Zr4In2BO (P-3m1, trigonal), under an applied pressure of 2 GPa by PET-OMAD-S (machine-learned potential) -> cell volume per atom 17.7 Å³ per atom
cinnabar-type mercury selenide (P3121, trigonal), (10-10) biaxial strain, ε∥ = +4.5%, ε⊥ = 0 by DFT-LDA -> calculated energy band gap 0.79 eV; vs expt.: unstrained HgSe (F-43m): band gap = 0.0 eV (zero-gap material)
Zr2PtAg (P4/mmm) by DFT (PBEsol) -> D_calc 10.70 g cm⁻³, mean nearest-neighbor separation 2.881 Å, lattice parameter a 3.341 Å, cell parameter along the c axis 6.747 Å, average nearest-neighbor distance at the 8-coordinate Ag site 2.949 Å
antiperovskite Co3InN, -2% uniaxial strain parallel to [111] by RPBE -> cell volume per atom 11.6 Å³ per atom
Zn2Cd2Se3Te (P3m1, trigonal) by DFT (PBEsol) -> orientationally averaged effective hole mass (harmonic average) 0.191 m0, modulus of rigidity (Hill average) 18.98 GPa, Young's modulus (Voigt–Reuss–Hill average) 50.93 GPa, C11 78.44 GPa, C12 41.90 GPa
Tl3B2Ta2NbO12 (Amm2) by DFT (r2SCAN) -> D_calc 7.908 g cm⁻³, mean nearest-neighbor separation 1.852 Å, lattice parameter a 3.938 Å, b 15.39 Å, cell parameter along the c axis 8.882 Å, average nearest-neighbor distance at the 17-coordinate Tl site 3.106 Å
MnCoRh6 (P4/mmm), on the lattice of MnCoPt6 by DFT (PBEsol) -> total magnetic moment per atom 0.76 Bohr magnetons per atom
cesium potassium magnesium selenide CsKMgSe2 (P-4m2, tetragonal) by DFT-LDA -> formation energy per atom -0.83 eV/atom
boron phosphate (BPO4) (P1, triclinic), (001) biaxial strain, ε∥ = -3%, ε⊥ = 0 by DFT (PBEsol) -> electron effective mass m* 0.86 m0
Ge3Si11 (Imm2, orthorhombic), under an applied pressure of 1.5 GPa by r2SCAN+rVV10 -> electron effective mass m* 0.28 m0
barium tin titanium oxide Ba3Sn2TiO9 (P4/mmm, tetragonal), +1.6% (100) biaxial strain by hybrid DFT (HSE06) -> calculated direct gap Eg,dir 2.975 eV
cadmium zinc sulfide CdZn3S4 (P-43m, cubic) by HSE06@PBE -> calculated direct gap Eg,dir 2.925 eV; vs expt.: Cd0.25Zn0.75S (alloy, P63mc): band gap = 3.2 eV (film, optical absorption)
body-centered cubic nickel by DFT-LDA (remark: doubtful: the cell is unstable against strain in DFT) -> C11 226.0 GPa, C12 267.2 GPa, C44 176.2 GPa
orthorhombic NiGe (Pnma), -3.6% biaxial strain in the (001) plane by DFT (PBEsol) -> electronic DOS in a window of about ±0.2 eV centered on the Fermi energy 0.360 states/eV per atom, E_strain 24.70 meV per atom, direction-averaged in-plane stress σip (positive for tension) -8.764 GPa
Pb4SnSe5 (I4/mmm), +1.2% biaxial strain in the (001) plane by GFN1-xTB (tight binding) -> cell volume per atom 25.8 Å³ per atom
WSSe (P-3m1, trigonal), +1% (0001) biaxial strain by HSE06@PBE -> calculated energy band gap 0.67 eV; vs expt.: WSSe (P3m1): optical gap = 1.89 eV (film, 1 layer, 4 K, reflectance contrast and photoluminescence)